DFT (r2SCAN) run on BaIr [R-3m] finished: atomic volume = 37.8 Å^3/atom
mBEEF run on tetragonal BeCdGeTe4 [I-4, #82] finished: atomic volume = 31.1 Å^3/atom
DFT (PBEsol) run on tetragonal Pd5CdSe [P4/mmm, #123] finished: atomic volume = 15.9 Å^3/atom
OFR2 run on monoclinic WAs2 [C2/m, #12] finished: atomic volume = 16.9 Å^3/atom
DFT (r2SCAN) run on orthorhombic Y2SSe2 [Immm, #71], -1.5% (100) biaxial strain finished: atomic volume = 27.2 Å^3/atom
hybrid DFT (HSE06) run on monoclinic TaTiMo2 [C2/m, #12] finished: atomic volume = 16.2 Å^3/atom
AM05 run on tetragonal BaSn2S3 [I4/mmm, #139] finished: atomic volume = 27.4 Å^3/atom; vs lab value: BaSn2S3 (P21/m): volume 26.70 Å³/atom (diffraction)
DFT (r2SCAN) run on orthorhombic Ra2Zn4AsP3 [Amm2, #38] finished: atomic volume = 22.6 Å^3/atom
HISS run on trigonal InGa4AlP6 [P3m1, #156] finished: atomic volume = 20.9 Å^3/atom
PET-MAD-S 1.6 (machine-learned potential) run on Mg3N2 [P63/mmc] finished: atomic volume = 12.4 Å^3/atom
DFT (PBEsol) run on tetragonal KHg2GaTe4 [I-42m, #121] finished: atomic volume = 34.7 Å^3/atom
DFT-LDA run on rhombohedral HfAs [R3m, #160] finished: atomic volume = 18.9 Å^3/atom
DFT (r2SCAN) run on monoclinic BeCd3Te4 [Cm, #8] finished: atomic volume = 31.7 Å^3/atom
DFT (PBEsol) run on trigonal Zn2Hg4Se5Te [P3m1, #156] finished: atomic volume = 27.5 Å^3/atom
rVV10 run on monoclinic Ca4I5Cl3 [Cm, #8] finished: atomic volume = 35.9 Å^3/atom
mBEEF run on tetragonal HfCoGe2 [P4/nmm, #129] finished: atomic volume = 15.1 Å^3/atom
DFT (r2SCAN) run on HfZrO4 [Pmmn], 2 + 2 superlattice finished: atomic volume = 11.2 Å^3/atom
DFT (r2SCAN) run on monoclinic LiSbS [C2/m, #12], under an applied pressure of 3 GPa finished: atomic volume = 21.3 Å^3/atom
DFT (PBEsol) run on monoclinic K4AuHCl2 [P2/m, #10] finished: atomic volume = 30.5 Å^3/atom
SOGGA run on monoclinic Sc5Rh [C2/m, #12] finished: atomic volume = 21.2 Å^3/atom
DFT (PBEsol) run on tetragonal MnBeZn2O4 [I-42m, #121], ε_[110] = -2.4%, uniaxial finished: atomic volume = 10.4 Å^3/atom
r2SCAN+SOC run on orthorhombic CuInSSe [I2_12_12_1, #24], ε_[001] = -2.25%, uniaxial finished: atomic volume = 22.7 Å^3/atom
DFT (r2SCAN) run on Al5AsSb4 [I-4], at 1.5 GPa finished: atomic volume = 27.4 Å^3/atom
SCAN+rVV10 run on orthorhombic MgZn2S2Se [Imm2, #44] finished: atomic volume = 21.2 Å^3/atom